tetragonal Tl2SbBi (P4/mmm), on the lattice of In2SbBi
functional: PBE+D3(BJ)
⟨d_NN⟩: 3.424 Å
⟨d_NN⟩ (Tl site, 12-fold coordination): 3.431 Å

Th (Fm-3m), started as fcc
functional: DFT-PBEsol
bulk modulus: 59 GPa
experiment: bulk modulus = 54.3 GPa (298 K, isothermal)

trigonal CsCu3S2 (P-3m1), -1.5% uniaxial strain along [1-100]
functional: PBE+D3+SOC
electron effective mass: 0.49 m_0

delafossite AgAlO2 (R-3m), -3.6% uniaxial strain along [0001]
functional: DFT-PBEsol
theoretical smallest valence-to-conduction band gap at the same k-point: 2.770 eV

orthorhombic Al4P2AsSb (Pmm2), at 2 GPa
functional: DFT-PBEsol
lowest ω_opt(Γ) (< 0 if imaginary): 64.45 cm⁻¹

trigonal In2Ga2SSe3 (P3m1)
functional: PBE+D3(BJ)
m_h* (harmonic average over directions): 0.350 m_0

LiZnNbO4 (P4122), -0.5% biaxial strain in the (100) plane
functional: DFT-PBEsol
cell length c: 8.306 Å
D_calc: 4.991 g cm⁻³
⟨d_NN⟩: 1.928 Å
shortest Zn nearest-neighbour distance: 1.950 Å
maximum distance from Zn to its first-shell neighbors: 1.967 Å
perpendicular strain ε_⊥ along the (100) normal: 0.401 %
experiment: unstrained LiZnNbO4 (spinel-type, tetragonal, P4122): a = 6.079, c = 8.401 Å (powder)

orthorhombic K2TaNbO6 (Pmm2)
functional: HSE06@PBE
theoretical electronic band gap: 3.65 eV
experiment: KTa0.5Nb0.5O3 (alloy): band gap = 3.6 eV

ordered W0.5Mo0.5Se2, free-standing 2D crystal
functional: HSE06@PBE
theoretical electronic band gap: 2.00 eV

cubic MnZn (Pm-3m)
functional: DFT-PBE
N(E) within ~0.2 eV of E_F: 0.501 states/eV per atom
⟨v_F⟩: 3.172 10⁵ m/s
spin polarisation near the Fermi level: -32.74 %
highest spin moment of any atom: 2.822 μB
experiment: Mn0.50Zn0.50 (alloy, β1, CsCl type, Pm-3m): ordered moment = 3.4 μB (for Mn, canted, total Mn moment, neutron diffraction)

hexagonal HgBeS2 (P6_3mc)
functional: DFT-PBEsol
V/N: 19.2 Å³/atom

trigonal ZrMoN2 (P-3m1), on the lattice of TiMoN2
functional: DFT-PBEsol
N(E) within ~0.2 eV of E_F: 0.298 states/eV per atom
⟨v_F⟩: 3.923 10⁵ m/s

MgCuO2 (P4/nmm)
functional: rev-vdW-DF2
heat of formation: -1.50 eV/atom

tetragonal Ge (P4_32_12)
functional: DFT-PBE
lowest ω_opt(Γ) (< 0 if imaginary): 48.82 cm⁻¹

rhombohedral ordered Mg0.6Zn0.4O (R-3m), -3% biaxial strain in the (0001) plane
functional: DFT-PBE
unit-cell parameter a: 2.940 Å
cell length c: 37.67 Å
D_calc: 5.011 g cm⁻³
⟨d_NN⟩: 2.103 Å
shortest O nearest-neighbour distance: 2.085 Å
maximum distance from O to its first-shell neighbors: 2.140 Å

rhombohedral Pb4C3Ge (R3m)
functional: DFT (LDA)
V/N: 19.8 Å³/atom

brookite (TiO2), +1% biaxial strain in the (001) plane
functional: GFN1-xTB (tight binding)
remark: doubtful
electron effective mass: 2.86 m_0
experiment: unstrained TiO2 (anatase, I41/amd): electron mass = 1 m_e (smallest effective mass, slightly oxygen-deficient)

trigonal TiSnS4 (P-3m1), +2.4% biaxial strain in the (0001) plane
functional: PBE+D3(BJ)
theoretical smallest valence-to-conduction band gap at the same k-point: 0.312 eV

rhombohedral ZrTaC2 (R-3m), +1.5% shear strain between [1-100] and [0001]
functional: CHGNet 0.3.0 (machine-learned potential)
energy relative to the unstrained structure: 0.617 meV atom⁻¹
shear stress σ_s: 1.147 GPa

trigonal MnFe2 (P-3m1), -3% biaxial strain in the (0001) plane
functional: DFT-r2SCAN
lowest ω_opt(Γ) (< 0 if imaginary): 164.6 cm⁻¹

rhombohedral B5N3Sb2 (R3m)
functional: PET-MAD-S 1.6 (machine-learned potential)
V/N: 10.9 Å³/atom

FeBiO3 (Pm-3m)
functional: LAK
total magnetic moment per atom: 0.95 Bohr magnetons per atom
experiment: FeBiO3 (perovskite): saturation moment per atom = 0.01 μB (in a saturating field, 5 K, weak ferromagnetism of canted antiferromagnet, epitaxial film, SQUID magnetometry)

rhombohedral ScAlO3 (R32), +1% biaxial strain in the (0001) plane
functional: DFT-PBE
perpendicular strain ε_⊥ along the (0001) normal: -0.749 %

SnGeO4 (Cmmm), +1% uniaxial strain along [100]
functional: AM05
V/N: 11.2 Å³/atom

SrSn2As2 (R-3m), -1.6% biaxial strain in the (0001) plane
functional: revPBE+D3(BJ)
V/N: 26.3 Å³/atom
experiment: unstrained SrSn2As2 (R-3m): volume = 27.27 Å³/atom (diffraction)

rhombohedral ordered Cd0.5Zn0.5Te (R3m)
functional: DFT-r2SCAN
theoretical smallest valence-to-conduction band gap at the same k-point: 1.211 eV

Au2Te2Se, sheet, on the lattice of Bi2Te2Se
functional: DFT-HSE06
theoretical electronic band gap: 0.00 eV

tetragonal ordered Sn0.5Si0.5O2 (I-4)
functional: SevenNet-0 (machine-learned potential)
V/N: 19.0 Å³/atom

monoclinic WMoS2Se2 (Cm)
functional: PET-OMAD-S+D3(BJ) (machine-learned potential)
V/N: 17.5 Å³/atom

Cu4V3Sn4 (Immm)
functional: DFT-PBE
V/N: 17.8 Å³/atom

GaAlAsSb (Pmm2)
functional: r²SCAN+D3(BJ)
transverse sound velocity v_t of the polycrystalline aggregate: 2.864 km s⁻¹
Debye characteristic temperature from elastic data: 321.6 K

Pt2Ni2GeSi3 (Pm), +1.6% biaxial strain in the (001) plane
functional: SevenNet-0 (machine-learned potential)
V/N: 14.4 Å³/atom